Simulation summary

[HSE06] HfZrCu2Ga2 (P-6m2): density of states within about 0.4 eV of the Fermi energy = 0.512 states/eV per atom
[SOGGA11] LiSr2AgP2 (P-6m2): mh* (harmonic average over directions) = 0.142 m₀, Hill shear modulus = 33.59 GPa, VRH Young's modulus = 80.99 GPa, C11 = 106.8 GPa, C12 = 30.50 GPa
[PBEsol] HfZr3O8 (I-42m), (100)-plane biaxial strain: +1.5%: photon energy at which the absorption coefficient reaches 10 μm⁻¹ = 4.486 eV, reflectivity at 589 nm = 17.52 %, 589 nm refractive index = 2.440, k at 589 nm = 0.000, 193 nm refractive index = 2.764, k at 193 nm = 1.111
[HSE06] In2Ga3P5 (Imm2), (100)-plane biaxial strain: +1.6%: longest center-to-vertex distance in the Ga coordination polyhedron = 2.418 angstrom, (100) out-of-plane strain = -0.868 %
[PBEsol] CeAgCd2 (P42/mmc): net spin moment = 0.28 Bohr magnetons per atom
[SCAN+rVV10] Ag3HfBr7 (Cm) (remark: doubtful): effective mass of electrons = 1.40 m₀
[MACE-MPA-0 (machine-learned potential)] SrGeS3 (Pm-3m): polycrystalline longitudinal sound velocity = 4.783 km/s, shear sound speed (polycrystalline) = 2.479 km/s, Debye characteristic temperature from elastic data = 293.3 K
[HSE06] Ba2BiSbO6 (R-3), -0.5% biaxial strain in the (0001) plane: volume = 15.5 Å3/atom [experiment: unstrained Ba2BiSbO6 (R-3): volume = 15.66 Å³/atom (diffraction)]
[r2SCAN] Nb2WCo4Ag (Pmmm): density ρ = 11.05 g/cm3, mean nearest-neighbour (NN) spacing = 2.570 angstrom, a-axis lattice constant = 3.727 angstrom, lattice constant b = 3.824 angstrom, cell parameter along the c axis = 7.521 angstrom, average Ag-site bond length (12 nearest neighbors) = 2.741 angstrom
[PBEsol+D3(BJ)] C4H6Te4 (P21/c): density of states within about 0.4 eV of the Fermi energy = 0.124 states/eV per atom
[PBEsol] Pd2CuSn4 (C2/m): ΔHf = -0.31 eV atom⁻¹
[r2SCAN] HfZr2In (P4/mmm): density of states within about 0.2 eV of the Fermi energy = 0.795 states/eV per atom, Hill shear modulus = 58.46 GPa, VRH Young's modulus = 147.7 GPa, C11 = 153.5 GPa, C12 = 75.81 GPa, C13 = 80.52 GPa
[rev-vdW-DF2] rhombohedral ZnIn2S4 (R3m): volume = 23.1 Å3/atom [experiment: volume = 22.65 Å³/atom (diffraction)]
[PET-OMAD-S (machine-learned potential)] In5Te6 (C2/m): ΔHf = -0.28 eV atom⁻¹
[PBEsol] La2Rh3Ag (R-3m): density of states within about 0.2 eV of the Fermi energy = 0.627 states/eV per atom, Hill shear modulus = 37.53 GPa, VRH Young's modulus = 103.0 GPa, C11 = 198.7 GPa, C12 = 99.90 GPa, C13 = 102.5 GPa
[r2SCAN] Mo2CrMn (Fm-3m): compression modulus = 276 GPa
[HSE06] KMn2Cl7 (Cmmm) (remark: not the ground state): maximum atom-resolved spin moment = 3.826 μ_B
[PBEsol] zirconium nitride (ZrN) (P-62m), at the lattice parameters of ZrO: compression modulus = 233 GPa [experiment: unstrained ZrN (cubic rocksalt, Fm-3m): bulk modulus = 249 GPa]
[PBEsol] SrGaAlSe4 (P4/nbm): effective mass of electrons = 0.30 m₀
[PBEsol] P3-NaVS2, -2% [11-20] uniaxial strain (remark: not the ground state): net spin moment = 0.50 Bohr magnetons per atom
[LDA] Hf2Ta3Si4 (P21/c): density of states within about 0.4 eV of the Fermi energy = 0.349 states/eV per atom
[PET-OMat-S (machine-learned potential)] K3SeF (Pm-3m), at the lattice parameters of K3TeF: Hill shear modulus = 10.42 GPa, VRH Young's modulus = 25.34 GPa, C11 = 32.69 GPa, C12 = 5.97 GPa, C44 = 8.81 GPa, polycrystalline Poisson's ratio ν (Hill average) = 0.216
[r2SCAN] BaIrIn2 (Cmcm), (001)-plane biaxial strain: +0.5%: density of states within about 0.2 eV of the Fermi energy = 0.481 states/eV per atom
[HSE03] U2N2S (P-3m1): net spin moment = 0.80 Bohr magnetons per atom
[LDA] ScRu2 (Fd-3m): ΔHf = -0.33 eV atom⁻¹
[r2SCAN] nickel germanate (Ni2GeO4) (Fd-3m), -3% [110] uniaxial strain: maximum atom-resolved spin moment = 1.658 μ_B, strain energy per atom = 7.119 meV/atom, uniaxial stress (tension positive) = -7.443 GPa [experiment: unstrained Ni2GeO4 (spinel, Fd-3m): ordered moment = 2.2 μB (for Ni, neutron diffraction)]
[r2SCAN] AgZrNO (P4/mmm), at a pressure of 10 GPa: relative change in volume ΔV/V0 = -4.324 %
[r2SCAN+rVV10] C6H18Cl4P2Si (P21/c) (remark: doubtful): effective mass of electrons = 2.37 m₀
[PET-OMAD-S (machine-learned potential)] wurtzite GaAs (P63mc), +3% biaxial strain in the (11-20) plane: strain energy per atom = 16.89 meV/atom, average in-plane stress (tensile positive) = 3.790 GPa
[PBEsol] MgLu2SiSe6 (R-3): volume = 23.4 Å3/atom
[PET-OMat-S (machine-learned potential)] SrCa2Cu9 (R-3m), (0001)-plane biaxial strain: -3%: volume = 16.2 Å3/atom
[PBEsol] BaMgAg2Ta2O8 (P-3): effective mass of electrons = 0.52 m₀